Simulation summary

r²SCAN run on B2CaS4 [Cccm, No. 66] finished: electron effective mass = 0.59 mₑ
GGA-PBEsol run on CHfSeZr [P-6m2, No. 187] (remark: without LO-TO splitting) finished: highest Γ-point phonon frequency = 581 cm⁻¹
GGA-PBEsol run on Ag2CaSi4SrZn2 [C222, No. 21] finished: compression modulus = 82 GPa
HSE run on CdMg2O6Zn3 [P3m1, No. 156], biaxially strained by -1.6% in the (10-10) plane finished: calculated VBM–CBM gap = 3.06 eV
CHGNet 0.3.0 (machine-learned potential) run on Ta2NiIrPt2Zn2 [C222], +1.6% biaxial strain in the (001) plane finished: average volume per atom = 15.2 Å^3/atom
r²SCAN run on CdPb2S2Se [Cm, No. 8], (001) biaxial strain, ε∥ = +3%, ε⊥ = 0 finished: lowest Γ-point phonon frequency excluding acoustic modes (imaginary reported as negative) = 35.58 cm⁻¹, mean electronic dielectric constant ε∞ = 9.219, polarization-averaged long-wavelength refractive index = 3.036
r²SCAN run on open-framework Si (Si24) [Cmcm, No. 63], +1.6% strain applied along the [010] axis finished: lowest Γ-point phonon frequency excluding acoustic modes (imaginary reported as negative) = 59.94 cm⁻¹
GGA-PBEsol run on Pb2WO5 [C2/c] finished: E_form = -1.73 eV atom⁻¹
HSE run on Si5GeSn4 [I-4m2], at 8 GPa finished: average volume per atom = 23.6 Å^3/atom
GGA-PBEsol run on ilmenite-type GeO3Zn [R-3, No. 148], biaxially strained by +1.2% in the (0001) plane (remark: without LO-TO splitting) finished: highest Γ-point phonon frequency = 663 cm⁻¹
SevenNet-0 (machine-learned potential) run on GeInPt6 [P4/mmm, No. 123] finished: lowest Γ-point phonon frequency excluding acoustic modes (imaginary reported as negative) = 28.70 cm⁻¹
DD-r²SCANH run on ordered Mg0.125Zn0.875O [P3m1, No. 156], biaxially strained by -1.5% in the (0001) plane finished: calculated VBM–CBM gap = 3.81 eV
PET-OMat-S (machine-learned potential) run on BaCd2 [P6/mmm, No. 191] (remark: doubtful: it relaxed to a cell whose proportions differ from the given one's by over 8%) finished: lowest Γ-point phonon frequency excluding acoustic modes (imaginary reported as negative) = 63.25 cm⁻¹
PET-OMAD-S (machine-learned potential) run on CaN2Sn [I-42d, No. 122] (remark: doubtful: the cell is unstable against strain in DFT) finished: compression modulus = 95 GPa
MACE-MPA-0 (machine-learned potential) run on AuSi [Immm] finished: E_form = 0.06 eV atom⁻¹
GGA-PBEsol run on CoSn2 [Fm-3m, No. 225], biaxially strained by +1% in the (001) plane (remark: without LO-TO splitting) finished: highest Γ-point phonon frequency = 179 cm⁻¹
GGA-PBEsol run on C2CuN2Se2 [P-1, No. 2], cell parameters taken from CuC2N2S2 finished: magnetization M = 0.14 μ_B/atom
r²SCAN run on HfPt2S10Ta2 [C2/m, No. 12], biaxially strained by +0.75% in the (100) plane finished: DOS within ~0.4 eV of EF = 0.301 states/eV per atom
GLLB-SC run on I2Pb2Te [R-3m, No. 166] finished: electron effective mass = 0.27 mₑ
r²SCAN run on ordered Ag2Te0.75Se0.25 [P1, No. 1] finished: average volume per atom = 22.6 Å^3/atom
optPBE-vdW run on LaScIn2O6 [R-3], on the lattice of LaAlIn2O6 finished: calculated VBM–CBM gap = 3.00 eV
MACE-MPA-0 (machine-learned potential) run on GaB2P3 [Imm2] finished: polycrystalline shear modulus in the Voigt-Reuss-Hill approximation = 55.00 GPa, isotropic Young's modulus in the Voigt–Reuss–Hill (VRH) scheme = 139.9 GPa, ν_VRH = 0.272, empirically estimated Vickers hardness = 8.305 GPa, aggregate compressional wave velocity VP = 6.935 km/s, polycrystalline transverse sound velocity = 3.882 km/s
HSE run on Bi2GeO5 [Cmc2_1, No. 36], biaxially strained by +1.5% in the (100) plane finished: calculated minimum direct band gap = 3.735 eV [experimental value: Bi2GeO5 (orthorhombic, Cmc21): optical gap 3.35 eV (powder, nanostructure, from absorption edge near 370 nm, nanosheet microflowers, UV-vis diffuse reflectance)]
CHGNet 0.3.0 (machine-learned potential) run on AlB2-type B2Ti [P6/mmm, No. 191], -2.25% strain applied along the [11-20] axis finished: lowest Γ-point phonon frequency excluding acoustic modes (imaginary reported as negative) = 215.3 cm⁻¹
MACE-MPA-0 (machine-learned potential) run on HfGe2 [Cmcm], -1% uniaxial strain along [001] finished: average volume per atom = 17.8 Å^3/atom [experimental value: unstrained HfGe2 (Cmcm): volume 18.03 Å³/atom (diffraction)]
SevenNet-0 (machine-learned potential) run on Ca2AlBiO6 [I4/m] (remark: without LO-TO splitting) finished: highest Γ-point phonon frequency = 667 cm⁻¹
GAM run on Pd4Zn2AgSn [P4/mmm] (remark: doubtful: it relaxed to a cell whose proportions differ from the given one's by over 8%) finished: E_form = -0.49 eV atom⁻¹
GGA-PBEsol run on MgO3Zn2 [Immm, No. 71] finished: average volume per atom = 9.6 Å^3/atom
HSE run on Nb5WC3N3 [P3m1] finished: E_form = -0.81 eV atom⁻¹
LDA run on SnTi2 [P6_3/mmc, No. 194] finished: E_form = -0.40 eV atom⁻¹
r²SCAN run on full-Heusler Ru2SiV (remark: not the ground state; without LO-TO splitting) finished: highest Γ-point phonon frequency = 300 cm⁻¹
WC run on H6Rb3Rh [Fm-3m, No. 225] finished: E_form = -0.34 eV atom⁻¹